The (100) surface of Cs2Tl3Cl5 (space group #12) (film thickness 13.3 Å) was studied in LDA (remark: doubtful: it includes the strain energy of another functional's geometry), where its surface energy γ equals 0.2 J/m².

Within r2SCAN, a sheet of Al6Te5Se (remark: doubtful) is found to have an EA of 3.1 eV.

Within vdW-DF-cx, the (11-20) surface of AlB2-type BaGa2 (space group #191) (film thickness 17.5 Å) is found to have an E_vac − E_F of 2.6 eV.

Within HSE06, a neutral Ge antisite on the Ru site in Ca2RuNiGe2 (space group #115) (calculated in a cell of 24 atoms) is found to have a DOS within ~0.4 eV of E_F of 0.388 states/eV per atom.

The (11-20) surface of delafossite ScAgO2 (space group R-3m) (6.4 Å film) was studied in optB88-vdW, where its EA equals 3.0 eV.

Within r²SCAN+SOC, a neutral Sr interstitial in Sr2IrPt3Ge4 (space group P-4m2) (30-atom cell) is found to have a DOS within ~0.4 eV of E_F of 0.374 states/eV per atom.

The (100) surface of Ni3Fe (space group P4/nmm) (4.9 Å film) was studied in HSE06, where its net magnetization equals 1.4 Bohr magnetons per atom.

A neutral vacant In site (site 2 of 7) in In7NAs6 (space group #160) (calculated in a cell of 42 atoms) was studied in TM (remark: doubtful: the moment doesn't fit the electron count, so bands are partly filled on this k-mesh), where its computed gap between the highest occupied and lowest unoccupied levels equals 0.000 eV.

Within HSE06, Mg2AgF5 (space group Cmcm) is found to have a formation energy from the elements of -3.0 eV atom⁻¹.

Within MS1, AgPb2ClBr4 (space group #12) is found to have a directionally averaged hole effective mass (harmonic mean) of 1.088 m0.

Within SCAN, Nb4IrRhAl6 (space group P-3m1) (remark: doubtful: it includes the strain energy of another functional's geometry) is found to have an energy relative to the composition-weighted average of Nb2IrAl3 and Nb2RhAl3 in their P63/mmc forms of 0.298 meV per atom.

Within r2SCAN, Mo substituting for Ti in ZrTi2V3C6 (space group #12) (1/4 substitution) is found to have a substitution energy E_sub of 2.0 eV.

Experimentally, Pb2CoWO6 (C2/m) has b = 5.678 Å (250 K, neutron powder diffraction, on the paper's own axes). Within r2SCAN, Pb2CoWO6 (space group C2/m) (remark: not the ground state) is found to have a unit cell dimension a of 9.728 Å, a cell parameter along the b axis of 5.632 Å and a lattice parameter c of 5.693 Å.

Within PET-OMat-S (machine-learned potential), AuCu3Al2 (space group #141) is found to have a G_H of 36.11 GPa, an aggregate Young's modulus Y (VRH) of 98.84 GPa, a stiffness matrix element C11 of 145.2 GPa, a stiffness matrix element C12 of 129.6 GPa, a stiffness matrix element C13 of 100.8 GPa and a stiffness matrix element C33 of 176.5 GPa.

Within r2SCAN, a substitutional Zn atom in Mn (space group #225) (1/27 substitution) is found to have a unit cell dimension a of 3.482 Å, an average distance from the dopant site to its 12 nearest neighbors of 2.536 Å and a change in average atomic volume of 1.004 %.

Within HSE06, Li2GeF6 (space group P42/mnm) is found to have a computed largest energy gap near the Fermi level of 8.803 eV and a computed gap between the highest occupied and lowest unoccupied levels of 8.803 eV.

A neutral Ca vacancy (17-fold site) in Ca3Mg3In8 (space group C2/m) (28-atom cell) was studied in optB88-vdW, where its DOS within ~0.4 eV of E_F equals 0.366 states/eV per atom.

Within MACE-MPA-0 (machine-learned potential), Sb substituting for Ga in V2GaC MAX phase (1/8 substitution) is found to have a substitution energy E_sub of 0.4 eV.

The (100) surface of Ta10W (space group #12) (film thickness 17.5 Å) was studied in r2SCAN, where its mean nearest-neighbour (NN) spacing equals 2.756 Å, its film thickness measured between the outermost atomic centers equals 16.70 Å and its minimum interatomic distance equals 2.611 Å.

The (10-10) surface of Rb2AuCl (space group #166) (film thickness 5.4 Å) was studied in HSE06, where its EA equals 1.6 eV.

Within HSE06+D3(BJ), Ag substituting for Bi (3-fold site) in laitakarite (Bi4Se3) (1/16 substitution) (remark: doubtful: it includes the strain energy of another functional's geometry) is found to have a substitution energy E_sub of 1.3 eV.

The (010) surface of FeBi2HfO6 (space group #14) (film thickness 9.0 Å) was studied in HSE06, where its mean nearest-neighbour (NN) spacing equals 2.057 Å, its film thickness measured between the outermost atomic centers equals 8.016 Å and its minimum interatomic distance equals 1.932 Å.

Within rVV10, SnGeSb4Te8 (space group #6) is found to have a min. optical phonon freq. at Γ (imag. as negative) of 31.39 cm^-1.

Within r2SCAN, AuIn2 (space group #140) is found to have a K_0 of 74 GPa.